Relaxed structures from a DFT study of β-Ga2O3 (C2/m) with P on 1.67% of the Ga sites (6.3×10²⁰ cm⁻³); periodic array of neutral dopants, site beside 4 O, at the undoped r2SCAN lattice

They can include metastable forms, forms that only their symmetry keeps from distorting, and reference structures, such as a clean host or a free molecule. Many lattices were held, and may come from another functional.

A doped cell (59 Ga, 90 O and 1 P atoms), relaxed in r2SCAN on the undoped crystal's lattice:
150
Lattice="7.5168 7.5993 -5.6385 7.5168 -7.5993 -5.6385 -10.8679 0 -5.6456" pbc="T T T"
Ga 4.861 -0.003 -15.251
O 1.609 0.004 -14.729
O 5.339 0.007 -13.481
Ga 2.08 -3.04 -12.957
Ga 2.08 0.001 -12.957
Ga 2.084 3.05 -12.952
Ga 8.197 -1.52 -12.906
O 3.074 -1.52 -12.673
O 3.069 1.524 -12.673
O 9.121 0.032 -12.56
Ga -1.126 -3.045 -12.325
Ga 4.978 -1.52 -12.323
Ga -1.126 0.005 -12.325
Ga 4.965 1.535 -12.316
Ga -1.146 3.054 -12.318
Ga 11.016 0.05 -12.203
O 12.955 -0.029 -11.658
O 0.765 -3.057 -11.636
O 6.849 -1.52 -11.61
O 0.765 0.017 -11.636
O 6.843 1.525 -11.623
O 0.773 3.088 -11.616
O -1.287 -1.52 -10.966
O -1.293 -4.575 -10.925
O 4.798 -3.046 -10.931
O 10.912 -1.52 -10.864
O 4.798 0.006 -10.931
O -1.293 1.535 -10.925
O 10.929 1.53 -10.886
O 4.809 3.06 -10.944
O -1.319 4.568 -10.925
Ga 6.697 3.049 -10.255
Ga 0.612 -4.583 -10.243
Ga 6.679 -3.045 -10.225
Ga 0.593 -1.52 -10.233
Ga 12.824 -1.52 -10.237
Ga 6.679 0.005 -10.225
Ga 0.612 1.544 -10.243
Ga 12.832 1.525 -10.229
Ga 0.558 4.596 -10.225
O -3.662 -3.056 -9.951
O -3.662 0.016 -9.951
O -3.649 -6.084 -9.924
O 2.522 -4.642 -9.905
O 8.587 -3.047 -9.853
O 2.502 -1.52 -9.915
O 8.587 0.008 -9.853
O 2.522 1.603 -9.905
O -3.649 3.044 -9.924
O 8.603 3.037 -9.885
O -3.652 6.079 -9.913
O 2.579 4.792 -9.767
Ga -2.673 -1.52 -9.725
Ga -2.649 -4.562 -9.641
Ga 3.467 -3.071 -9.626
Ga 9.57 -1.52 -9.574
Ga 3.467 0.031 -9.626
Ga -2.649 1.522 -9.641
Ga 9.59 1.527 -9.582
Ga 3.535 3.134 -9.606
Ga -2.655 4.562 -9.612
P 3.574 6.079 -9.348
O 0.266 -6.11 -9.085
O -5.922 -4.56 -9.082
O 6.32 -4.571 -9.072
O 0.278 -3.06 -9.096
O -5.906 -1.52 -9.065
O 6.324 -1.52 -9.066
O 0.278 0.021 -9.096
O -5.922 1.52 -9.082
O 6.32 1.531 -9.072
O 0.266 3.07 -9.085
O -5.908 4.555 -9.091
O 6.326 4.562 -9.089
O 0.188 6.079 -9.043
O -2.069 -1.52 -8.028
O -2.162 -4.57 -7.874
O 3.953 -3.048 -7.853
O 3.953 0.008 -7.853
O -2.162 1.531 -7.874
O 3.923 -6.122 -7.815
O 10.104 -4.573 -7.821
O 10.113 -1.52 -7.831
O 10.104 1.533 -7.821
O 3.923 3.082 -7.815
O -2.177 4.552 -7.842
O 10.075 4.565 -7.845
O 3.49 6.079 -7.726
Ga 0.649 -6.056 -7.291
Ga 6.814 -4.56 -7.305
Ga 0.726 -3.044 -7.315
Ga -5.41 -1.52 -7.285
Ga 6.819 -1.52 -7.302
Ga 0.726 0.004 -7.315
Ga -5.433 1.51 -7.314
Ga 6.814 1.52 -7.305
Ga 0.649 3.016 -7.291
Ga 6.799 4.558 -7.316
O 7.807 -6.084 -7.009
O 1.702 -4.573 -7.019
O -4.425 -3.045 -7.025
O 7.823 -3.042 -7.015
O 1.71 -1.52 -7.032
O -4.425 0.005 -7.025
O 7.823 0.002 -7.015
O 1.702 1.533 -7.019
O -4.448 3.036 -7.035
O 7.807 3.045 -7.009
O 7.796 6.079 -7.012
O 1.604 4.527 -6.921
Ga -2.473 -3.002 -6.787
Ga -2.473 -0.038 -6.787
Ga 3.597 -4.557 -6.699
Ga -8.679 -1.52 -6.701
Ga 3.605 -1.52 -6.698
Ga -8.663 1.506 -6.68
Ga 3.597 1.518 -6.699
Ga -2.552 3.025 -6.677
Ga 3.5 4.51 -6.565
O 5.47 -4.574 -6.001
O -0.586 -3.107 -6.021
O -6.765 -1.52 -5.977
O 5.479 -1.52 -5.997
O -0.586 0.067 -6.021
O -6.744 1.471 -5.977
O 5.47 1.534 -6.001
O -0.674 3.034 -5.984
O 5.439 4.588 -6.02
O -2.556 -1.52 -5.607
O 3.418 -3.038 -5.285
O -8.836 -0.008 -5.286
O 3.418 -0.002 -5.285
O -2.708 1.5 -5.305
O 3.412 3.029 -5.248
Ga 5.293 -3.038 -4.586
Ga -0.885 -1.52 -4.647
Ga -6.958 -0.036 -4.586
Ga 5.293 -0.002 -4.586
Ga -0.82 1.51 -4.616
Ga 5.315 3.034 -4.59
O 1.057 -1.52 -4.275
O 1.086 1.523 -4.246
O -4.938 -0.233 -4.128
Ga 2.066 -3.03 -3.985
Ga 2.066 -0.01 -3.985
Ga -3.982 1.426 -3.967
Ga 2.073 3.033 -3.943
O -1.191 -0.002 -3.451
O 2.558 -0.005 -2.206
Ga -0.718 0.002 -1.677

A doped cell (59 Ga, 90 O and 1 P atoms), relaxed in r2SCAN on the undoped crystal's lattice:
150
Lattice="7.5168 7.5993 -5.6385 7.5168 -7.5993 -5.6385 -10.8679 0 -5.6456" pbc="T T T"
Ga 4.84 -0.006 -15.26
O 1.571 -0.004 -14.742
O 5.361 -0.013 -13.5
Ga 2.06 -3.036 -12.963
Ga 2.06 -0.003 -12.963
Ga 2.074 3.037 -12.948
O 3.07 -1.52 -12.684
O 9.217 -0.012 -12.685
O 3.074 1.513 -12.68
Ga -1.132 -3.04 -12.327
Ga 4.974 -1.52 -12.33
Ga -1.132 0 -12.327
Ga 11.081 0.057 -12.269
Ga 4.981 1.487 -12.338
Ga -1.142 3.038 -12.333
O 12.964 -0.021 -11.668
O 0.751 -3.05 -11.626
O 6.865 -1.52 -11.624
O 0.751 0.01 -11.626
O 6.867 1.524 -11.629
O 0.768 3.087 -11.61
O 10.917 -1.52 -11.01
O -1.294 -4.583 -10.931
O 4.808 -3.04 -10.937
O -1.309 -1.52 -10.921
O 4.808 0.001 -10.937
O -1.294 1.544 -10.931
O 10.929 1.535 -10.919
O 4.811 3.054 -10.949
O -1.345 4.568 -10.937
Ga 12.818 -1.52 -10.25
Ga 0.496 4.583 -10.257
Ga 0.589 -4.568 -10.23
Ga 6.694 -3.037 -10.224
Ga 0.576 -1.52 -10.227
Ga 6.694 -0.003 -10.224
Ga 0.589 1.528 -10.23
Ga 12.815 1.533 -10.224
Ga 6.705 3.036 -10.227
O -3.668 -6.087 -9.923
O 2.502 -4.607 -9.91
O -3.64 -3.042 -9.879
O 8.613 -3.042 -9.913
O 2.481 -1.52 -9.905
O -3.64 0.003 -9.879
O 8.613 0.003 -9.913
O 2.502 1.567 -9.91
O -3.668 3.047 -9.923
O 8.607 3.047 -9.9
O -3.673 6.079 -9.925
O 2.641 4.792 -9.831
Ga -2.65 -4.577 -9.653
Ga -2.65 1.537 -9.653
Ga 3.474 -3.05 -9.625
Ga -2.638 -1.52 -9.604
Ga 9.61 -1.52 -9.621
Ga 3.474 0.011 -9.625
Ga 9.601 1.525 -9.597
Ga 3.532 3.062 -9.611
Ga -2.677 4.566 -9.622
P 3.499 6.079 -9.578
O 0.299 -6.123 -9.087
O 6.321 -4.562 -9.075
O -5.924 -4.547 -9.077
O 0.208 -3.049 -9.069
O -5.902 -1.52 -9.065
O 6.341 -1.52 -9.068
O 0.208 0.009 -9.069
O -5.924 1.508 -9.077
O 6.321 1.523 -9.075
O 0.299 3.084 -9.087
O -5.945 4.564 -9.104
O 6.348 4.551 -9.068
O 0.22 6.079 -9.081
O 3.931 6.079 -8.091
O -2.142 -4.608 -7.881
O 3.953 -3.04 -7.851
O 3.953 0 -7.851
O -2.142 1.568 -7.881
O -2.156 4.573 -7.862
O 3.936 -6.088 -7.836
O 10.112 -4.565 -7.835
O -2.232 -1.52 -7.781
O 10.101 -1.52 -7.848
O 10.112 1.525 -7.835
O 3.936 3.049 -7.836
O 10.097 4.559 -7.836
Ga 0.689 -6.08 -7.291
Ga 6.809 -4.554 -7.301
Ga 0.669 -3.03 -7.288
Ga -5.419 -1.52 -7.297
Ga 6.828 -1.52 -7.295
Ga 0.669 -0.01 -7.288
Ga -5.443 1.522 -7.31
Ga 6.809 1.514 -7.301
Ga 0.689 3.04 -7.291
Ga 6.823 4.548 -7.295
Ga 0.666 6.079 -7.294
O 7.818 -6.07 -7.014
O 1.672 -4.55 -7.004
O -4.434 -3.048 -6.958
O 7.826 -3.044 -7.01
O 1.679 -1.52 -6.999
O -4.434 0.008 -6.958
O 7.826 0.005 -7.01
O 1.672 1.511 -7.004
O -4.443 3.046 -7.041
O 7.818 3.031 -7.014
O 1.7 4.571 -7.047
O 7.807 6.079 -7.022
Ga -2.525 -3.122 -6.757
Ga -2.525 0.082 -6.757
Ga 3.586 -4.535 -6.683
Ga -8.678 -1.52 -6.714
Ga 3.598 -1.52 -6.694
Ga -8.659 1.521 -6.694
Ga 3.586 1.495 -6.683
Ga -2.536 3.073 -6.7
Ga 3.564 4.502 -6.631
O 5.476 -4.563 -5.991
O -0.703 -2.989 -5.982
O -6.764 -1.52 -5.977
O 5.491 -1.52 -5.986
O -0.703 -0.05 -5.982
O -6.749 1.472 -5.971
O 5.476 1.523 -5.991
O -0.649 3.035 -5.991
O 5.447 4.581 -6.029
O 3.431 -3.034 -5.289
O -8.862 -0.009 -5.299
O 3.431 -0.006 -5.289
O -2.706 1.505 -5.311
O 3.412 3.025 -5.28
O -2.867 -1.52 -4.977
Ga 5.318 -3.033 -4.592
Ga -7.021 -0.024 -4.618
Ga 5.318 -0.007 -4.592
Ga -0.812 1.524 -4.589
Ga 5.298 3.026 -4.586
Ga -0.779 -1.52 -4.543
O 1.09 1.513 -4.261
O 1.112 -1.52 -4.25
O -4.875 -0.233 -4.192
Ga 2.11 -3.044 -3.973
Ga 2.11 0.004 -3.973
Ga -3.984 1.497 -3.972
Ga 2.084 3.035 -3.958
O -1.169 0.008 -3.429
O 2.58 0.001 -2.197
Ga -0.694 0.011 -1.656
